Sr4NiAu (P4/mmm) was studied in rev-vdW-DF2, where its volume equals 34.4 Å³/atom.

Lu$_2$SbTe (C2/m, #12) was studied in DFT-PBEsol, where its volume equals 26.8 Å³/atom.

Within DFT-PBEsol, AlB$_4$N$_5$ (I$\bar{4}$, #82) (pressurized to 8 GPa) is found to have a volume of 6.5 Å³/atom.

Within r2SCAN+rVV10, Sc2S3 (R-3c) (+0.8% biaxial strain in the (11-20) plane) is found to have a volume of 21.2 Å³/atom.

TiTa2W (C2) was studied in DFT (r2SCAN), where its volume equals 17.1 Å³/atom.

Within DFT (r2SCAN), Al4GaInN3P3 (Cm, No. 8) (+3% [100] uniaxial strain) is found to have a volume of 16.0 Å³/atom.

Ba$_4$Y$_3$LuO$_{10}$ (Cm, #8) was studied in PET-OMat-S (machine-learned potential), where its volume equals 18.9 Å³/atom.

Cu$_3$GeS$_4$ (I$\bar{4}$2m, #121) was studied in MACE-MPA-0 (machine-learned potential), where its volume equals 18.4 Å³/atom. Measurements on Cu3GeS4 (C2/c) find a volume of 28.57 Å³/atom (296 K, diffraction).

Na$_2$TeBr$_3$Cl$_3$ (Cm, #8) was studied in r2SCAN+rVV10, where its volume equals 29.5 Å³/atom.

Within WC, BaSiSe$_3$ (C2/m, #12) is found to have a volume of 27.9 Å³/atom.

Within OFR2, SrCa$_3$Se$_8$ (P2, #3) is found to have a volume of 25.8 Å³/atom.

Within DFT (LDA), KInO2 (P63/mmc) (+2% biaxial strain in the (11-20) plane) is found to have a volume of 14.3 Å³/atom.